Calculated properties

We ran PBEsol on BIn₅N₆ [Cm] and found that its density is 6.779 g cm⁻³, its mean nearest-neighbour (NN) spacing is 1.949 angstrom, its lattice constant a is 12.55 angstrom, its unit cell dimension b is 3.417 angstrom, its lattice constant c is 7.885 angstrom and its β (conventional cell) is 104.3 °.
We ran PBEsol on ordered CsSn₀.₅Ge₀.₅Cl₃ [P4/mmm] and found that its density is 3.590 g cm⁻³, its mean nearest-neighbour (NN) spacing is 2.863 angstrom, its lattice constant a is 5.372 angstrom, its lattice constant c is 10.74 angstrom and its mean bond length between the Cl site and its 2 nearest neighbours is 2.685 angstrom.
When rock-salt lead selenide (initial space group R3m) is calculated with r2SCAN+rVV10, the density is 8.210 g cm⁻³, the mean nearest-neighbour (NN) spacing is 3.070 angstrom, the lattice constant a is 6.140 angstrom and the shortest distance between lead and a neighbouring atom is 3.070 angstrom. Measurements on it find a density of 8.15 g/cm³ (cubic) and a = 6.122 Å (cubic).
When GeBi2S2Te2 [R3m] is calculated with rev-vdW-DF2, the density is 6.978 g cm⁻³, the mean nearest-neighbour (NN) spacing is 2.856 angstrom, the lattice constant a is 4.128 angstrom, the lattice constant c is 39.18 angstrom and the average distance from the Bi site to its first coordination shell is 3.099 angstrom.
We ran PBEsol on C15 TiCo2 [Fd-3m] (-1.5% uniaxial strain along [001]) and found that its density is 7.829 g cm⁻³, its mean nearest-neighbour (NN) spacing is 2.436 angstrom, its smallest first-neighbour distance of cobalt is 2.309 angstrom, its maximum first-shell bond length around cobalt is 2.332 angstrom and its ⟨ε⊥⟩ is 0.489 %.
We ran PBE on Al₄CoNi [P4/nmm] and found that its density is 4.110 g cm⁻³, its mean nearest-neighbour (NN) spacing is 2.452 angstrom, its lattice constant a is 4.014 angstrom, its lattice constant c is 11.31 angstrom and its average distance from the Al site to its first coordination shell is 2.618 angstrom.
We ran PBEsol on Ba₂O₆PbZr [P4/mmm] and found that its density is 7.359 g cm⁻³, its mean nearest-neighbour (NN) spacing is 2.271 angstrom, its lattice constant a is 4.233 angstrom, its lattice constant c is 8.424 angstrom and its mean bond length between the Pb site and its 6 nearest neighbours is 2.129 angstrom.
We ran PBE on HfN₂Ta [P4/mmm] and found that its density is 14.36 g cm⁻³, its mean nearest-neighbour (NN) spacing is 2.237 angstrom, its lattice constant a is 3.164 angstrom, its lattice constant c is 4.475 angstrom and its mean bond length between the Ta site and its 6 nearest neighbours is 2.237 angstrom.
When InB3N4 [Pm] is calculated with rev-vdW-DF2, the density is 4.806 g cm⁻³, the mean nearest-neighbour (NN) spacing is 1.566 angstrom, the lattice constant a is 4.570 angstrom, the unit cell dimension b is 2.657 angstrom, the lattice constant c is 5.820 angstrom and the β (conventional cell) is 96.51 °.
When FePd [P4/mmm] is calculated with PBEsol, the density is 10.32 g cm⁻³, the mean nearest-neighbour (NN) spacing is 2.532 angstrom, the lattice constant a is 2.818 angstrom, the lattice constant c is 9.861 angstrom and the mean bond length between the Pd site and its 12 nearest neighbours is 2.740 angstrom.
We ran PBE on GaN₃Sc₂ [P3̄m1] and found that its density is 5.124 g cm⁻³, its mean nearest-neighbour (NN) spacing is 2.206 angstrom, its lattice constant a is 3.156 angstrom, its lattice constant c is 7.575 angstrom and its mean bond length between the Ga site and its 6 nearest neighbours is 2.181 angstrom.
When CoCu₃ [Pmm2] is calculated with PBEsol, the density is 9.323 g cm⁻³, the mean nearest-neighbour (NN) spacing is 2.447 angstrom, the lattice constant a is 2.447 angstrom, the unit cell dimension b is 4.135 angstrom, the lattice constant c is 4.392 angstrom and the mean bond length between the Co site and its 12 nearest neighbours is 2.503 angstrom.
When ordered PbZr₀.₅Hf₀.₅O₃ [Pmm2] is calculated with PBE, the density is 8.791 g cm⁻³, the mean nearest-neighbour (NN) spacing is 2.149 angstrom, the lattice constant a is 4.155 angstrom, the unit cell dimension b is 8.315 angstrom, the lattice constant c is 4.265 angstrom and the mean bond length between the Hf site and its 6 nearest neighbours is 2.103 angstrom.
We ran r2SCAN on layered LiCoO2 [R-3m] and found that its density is 5.116 g cm⁻³, its mean nearest-neighbour (NN) spacing is 1.958 angstrom, its lattice constant a is 2.812 angstrom, its lattice constant c is 13.92 angstrom and its mean bond length between the Li site and its 6 nearest neighbours is 2.080 angstrom. As measured, LiCoO2 (R-3m) has a density of 5.05 g/cm³ (layered rhombohedral) and a = 2.816, c = 14.056 Å (alpha-NaFeO2 type).
We ran PBE on CaPbSn2O6 [Pmm2] and found that its density is 6.938 g cm⁻³, its mean nearest-neighbour (NN) spacing is 2.133 angstrom, its lattice constant a is 4.073 angstrom, its unit cell dimension b is 8.174 angstrom and its mean bond length between the Ca site and its 12 nearest neighbours is 2.894 angstrom.
When Ir₂MoNbO₈ [Pm] is calculated with PBE, the density is 8.503 g cm⁻³, the mean nearest-neighbour (NN) spacing is 1.989 angstrom, the lattice constant a is 4.661 angstrom, the unit cell dimension b is 3.161 angstrom, the lattice constant c is 9.293 angstrom and the β (conventional cell) is 90.19 °.
When Fe₂O₅Sb [I4₁/amd] is calculated with PBEsol, the density is 4.864 g cm⁻³, the mean nearest-neighbour (NN) spacing is 1.958 angstrom, the lattice constant a is 5.728 angstrom, the lattice constant c is 13.04 angstrom and the mean bond length between the Sb site and its 4 nearest neighbours is 1.894 angstrom.
We ran PBE on bismuth tantalate (BiTaO₄) [I4₁/a] and found that its density is 9.108 g cm⁻³, its mean nearest-neighbour (NN) spacing is 1.985 angstrom, its lattice constant a is 5.373 angstrom, its lattice constant c is 11.47 angstrom and its shortest distance between bismuth and a neighbouring atom is 2.461 angstrom. In the lab, BiTaO4 (phase not stated) shows a density of 9.149 g/cm³ (from XRD lattice parameters).
When HfV2O6 [C222] (spins alternating (110) planes) is calculated with PBE, the density is 3.363 g cm⁻³ and the mean nearest-neighbour (NN) spacing is 1.797 angstrom.
When GeHg2SnO5 [P3m1] is calculated with r2SCAN+D3(BJ), the density is 8.543 g cm⁻³, the mean nearest-neighbour (NN) spacing is 2.144 angstrom, the lattice constant a is 3.055 angstrom, the lattice constant c is 16.17 angstrom and the mean bond length between the Ge site and its 6 nearest neighbours is 1.979 angstrom.
When CGe₄PbSi₄ [R3m] is calculated with r2SCAN, the density is 4.980 g cm⁻³, the mean nearest-neighbour (NN) spacing is 2.294 angstrom, the lattice constant a is 3.857 angstrom, the lattice constant c is 48.29 angstrom and the mean bond length between the Pb site and its 4 nearest neighbours is 2.629 angstrom.
When In₄Ni₃ [I4/mmm] is calculated with LDA, the density is 9.535 g cm⁻³, the mean nearest-neighbour (NN) spacing is 2.661 angstrom, the lattice constant a is 3.052 angstrom, the lattice constant c is 23.76 angstrom and the mean bond length between the Ni site and its 12 nearest neighbours is 2.793 angstrom.
We ran r2SCAN+rVV10 on CdGeO₃Zn [P4mm] and found that its density is 5.867 g cm⁻³, its mean nearest-neighbour (NN) spacing is 2.092 angstrom, its lattice constant a is 3.939 angstrom, its lattice constant c is 10.89 angstrom and its mean bond length between the Ge site and its 4 nearest neighbours is 2.169 angstrom.
When Al₂InN₃ [C2/m] is calculated with PBEsol, the density is 5.920 g cm⁻³, the mean nearest-neighbour (NN) spacing is 2.076 angstrom, the lattice constant a is 15.70 angstrom, the unit cell dimension b is 3.009 angstrom, the lattice constant c is 5.306 angstrom and the β (conventional cell) is 109.3 °.
We ran PBE on HfSi₄W [Amm2] and found that its density is 8.568 g cm⁻³, its mean nearest-neighbour (NN) spacing is 2.544 angstrom, its lattice constant a is 3.612 angstrom, its unit cell dimension b is 3.610 angstrom, its lattice constant c is 14.11 angstrom and its mean bond length between the W site and its 10 nearest neighbours is 2.683 angstrom.
We ran PBEsol on atokite (Pd₃Sn) and found that its density is 11.58 g cm⁻³, its mean nearest-neighbour (NN) spacing is 2.810 angstrom, its lattice constant a is 3.975 angstrom and its mean bond length between the Sn site and its 12 nearest neighbours is 2.810 angstrom. Measurements on it find a = 3.978 Å (296 K, powder XRD).
When GeN₂OSi [P1] (ordered P1 structure with 52% unlike-atom pairs) is calculated with PBE, the density is 3.647 g cm⁻³, the mean nearest-neighbour (NN) spacing is 1.718 angstrom, the lattice constant a is 5.347 angstrom, the unit cell dimension b is 5.675 angstrom and the lattice constant c is 6.877 angstrom.
We ran r2SCAN on Hf2ZrSiO8 [Cmmm] and found that its density is 7.428 g cm⁻³, its mean nearest-neighbour (NN) spacing is 1.920 angstrom, its lattice constant a is 6.575 angstrom, its unit cell dimension b is 6.612 angstrom, its lattice constant c is 6.215 angstrom and its mean bond length between the Si site and its 6 nearest neighbours is 1.830 angstrom.
When titanium disulfide (TiS₂) [P3̄m1] is calculated with PBE+D3(BJ), the density is 3.458 g cm⁻³, the mean nearest-neighbour (NN) spacing is 2.408 angstrom, the lattice constant a is 3.355 angstrom, the lattice constant c is 5.517 angstrom and the mean bond length between the Ti site and its 6 nearest neighbours is 2.408 angstrom. When it is measured, the density is 3.27 g/cm³ (C6) and a = 3.408, c = 5.701 Å (CdI2 type).
When O₄TaTi [P4̄m2] is calculated with PBEsol, the density is 8.065 g cm⁻³, the mean nearest-neighbour (NN) spacing is 1.972 angstrom, the lattice constant a is 3.455 angstrom, the lattice constant c is 5.052 angstrom and the mean bond length between the Ti site and its 4 nearest neighbours is 1.983 angstrom.
We ran r2SCAN on CdGe₃Mg₂O₆ [Cm] and found that its density is 4.611 g cm⁻³, its mean nearest-neighbour (NN) spacing is 1.941 angstrom, its lattice constant a is 13.54 angstrom, its unit cell dimension b is 3.073 angstrom, its lattice constant c is 8.346 angstrom and its β (conventional cell) is 99.88 °.
We ran PBEsol on ordered LiTa₀.₅Nb₀.₅Se₃ [R3̄] and found that its density is 6.022 g cm⁻³, its mean nearest-neighbour (NN) spacing is 2.555 angstrom, its lattice constant a is 6.499 angstrom, its lattice constant c is 17.22 angstrom and its mean bond length between the Se site and its 3 nearest neighbours is 2.567 angstrom.